First-principles data

DFT-r2SCAN run on Na3NiP2O8 [C2/c] finished: magnetization M = 0.07 μB/atom
DFT-r2SCAN run on Ti3Ag [Pm-3m], +2% biaxial strain in the (001) plane, other dimensions held finished: magnetization M = 0.00 μB/atom
WC run on NiMn2S4 [Fd-3m] finished: magnetization M = 0.72 μB/atom
DFT-PBEsol run on Co3Fe [C2/m] finished: magnetization M = 1.81 μB/atom
WC run on Zr2Ti2CrN5 [Immm] finished: magnetization M = 0.26 μB/atom
DFT-HSE06 run on NdYLu2O6 [R32] finished: magnetization M = 0.30 μB/atom
PBE+U run on Li2La2V3O10 [I4/mmm] finished: magnetization M = 0.18 μB/atom
vdW-DF-C09 run on nickel(II) metaphosphate (NiP2O6) [P-1] finished: magnetization M = 0.22 μB/atom
DFT-PBE run on Ce2BiAlO6 [P4/mmm] finished: magnetization M = 0.24 μB/atom
DFT-PBEsol run on Mn2SeTe [R3m] (remark: not the ground state) finished: magnetization M = 2.45 μB/atom
DFT-PBEsol run on Ba2TiRuO6 [Pmm2], [010], [100] shear strain component = +0.75% finished: magnetization M = 0.03 μB/atom
optB88-vdW run on Mg2CdCo3O6 [P3m1] finished: magnetization M = 0.75 μB/atom
DFT-r2SCAN run on Ca2FeTl2O6 [Cmce] finished: magnetization M = 0.00 μB/atom
WC run on TiYAl2O6 [P-3m1], [1-100], [0001] shear strain component = +6.75% finished: magnetization M = 0.10 μB/atom
DFT-PBEsol run on Ti3NbSe8 [Pm-3m], P = 4.5 GPa (remark: doubtful) finished: magnetization M = 0.22 μB/atom
HSE03 run on Re2CoSi [F-43m], on the lattice of Mn2CoSi finished: magnetization M = 0.49 μB/atom
DFT-r2SCAN run on YRu3SnSi [P-6m2] finished: magnetization M = 0.21 μB/atom
DFT-r2SCAN run on M'-dysprosium orthotantalate finished: magnetization M = 0.83 μB/atom
DFT-PBE run on Co6Sn4C [P6_3/mmc] finished: magnetization M = 0.00 μB/atom
DFT (LDA) run on ZnNiO2 [C2/m] (remark: not the ground state) finished: magnetization M = 0.00 μB/atom
optB86b-vdW run on MnFe7B4 [Amm2], P = 2.5 GPa finished: magnetization M = 1.05 μB/atom
DFT-r2SCAN run on CsCl-type SmCd [Pm-3m] finished: magnetization M = 2.98 μB/atom; vs lab value: saturation moment per atom 0.025 μB (polycrystal, 77 K, magnetization)
DFT-r2SCAN run on Na2NiC2O6 [R-3] finished: magnetization M = 0.00 μB/atom
DFT (LDA) run on Cu2Mn2AsSb [P4mm] (remark: not the ground state) finished: magnetization M = 1.24 μB/atom
DFT-PBEsol run on Nb2WVO8 [Cmm2] finished: magnetization M = 0.19 μB/atom
DFT (LDA) run on europium sulphide (EuS) [Fm-3m] finished: magnetization M = 3.44 μB/atom; vs lab value: saturation moment per atom 3.5 μB (NaCl type, low temperature)
DFT-PBEsol run on WReTe4 [P-6m2] finished: magnetization M = 0.00 μB/atom
PBE+U run on SrV2CrO7 [Pmmn] finished: magnetization M = 0.36 μB/atom
DFT-PBE run on VSnS4, atomically thin sheet, uniaxial strain of +2% in the sheet plane, transverse to the shortest primitive vector finished: magnetization M = 0.12 μB/atom
DFT-PBE run on Bi2FeAlO6 [P4/mmm] finished: magnetization M = 0.13 μB/atom
DFT-PBE run on Heusler Co2FeIn [Fm-3m] finished: magnetization M = 1.28 μB/atom
mBJ run on Ti3VO8 [Cm] finished: magnetization M = 0.08 μB/atom